## paraelectric LiNbO3
HSE06 results
calculated E_g (direct): 4.07 eV
calculated band gap including spin-orbit coupling: 3.96 eV
experimental value: LiNbO3 (R3c): smallest direct gap = 3.9 eV (single crystal, 298 K, direct transition); LiNbO3 (ferroelectric, congruent, R3c): optical gap = 3.94 eV (UV-VIS absorption)

## BeCdSi2Sb4 (I-4, No. 82)
HSE06 results
calculated E_g (direct): 1.24 eV
calculated band gap including spin-orbit coupling: 0.80 eV
crystal density: 5.07 g/cm^3
energy above the lowest-energy combination of other phases: 83 meV per atom

## Sr2SnO4 (P42/ncm)
HSE06 results
calculated E_g (direct): 4.56 eV
calculated band gap including spin-orbit coupling: 4.57 eV
experimental value: Sr2SnO4 (Cmce): optical gap = 4.6 eV (roughly, at an unstated temperature, by optical absorption)

## NaInSn2 (P2_12_12_1, No. 19)
r²SCANh results
calculated E_g (direct): 0.95 eV
calculated band gap including spin-orbit coupling: 0.62 eV
crystal density: 5.25 g/cm^3
energy above the lowest-energy combination of other phases: 1 meV per atom

## Li12BiFe4O3(HPO4)3(PO4)4(OH) (P1)
r²SCAN+U results
calculated E_g (direct): 1.34 eV
calculated band gap including spin-orbit coupling: 1.09 eV

## PrPaO4 (I4_1/amd, No. 141)
HSE06 results
remark: 4f levels left out
calculated E_g (direct): 4.57 eV
calculated band gap including spin-orbit coupling: 4.25 eV

## ScInS3 (Cmc2_1, No. 36)
HSE06+D3 results
calculated E_g (direct): 2.75 eV
calculated band gap including spin-orbit coupling: 2.60 eV
crystal density: 3.80 g/cm^3
energy above the lowest-energy combination of other phases: 50 meV per atom

## As2SeS2 (R-3m, No. 166)
HSE06 results
calculated E_g (direct): 1.20 eV

## Cs2Ni(NO3)4 (P-1)
HSE06 results
calculated E_g (direct): 4.97 eV
calculated band gap including spin-orbit coupling: 4.94 eV

## Y2MgTe4 (Imma, No. 74)
HSE06 results
calculated E_g (direct): 1.17 eV
calculated band gap including spin-orbit coupling: 0.84 eV

## MgSeO4 (Cmcm, No. 63)
HSE06 results
calculated E_g (direct): 5.41 eV

## CaTi2SnO6 (Pmn2_1, No. 31)
HSE06 results
calculated E_g (direct): 2.17 eV
calculated band gap including spin-orbit coupling: 2.17 eV
crystal density: 4.89 g/cm^3
energy above the lowest-energy combination of other phases: 111 meV per atom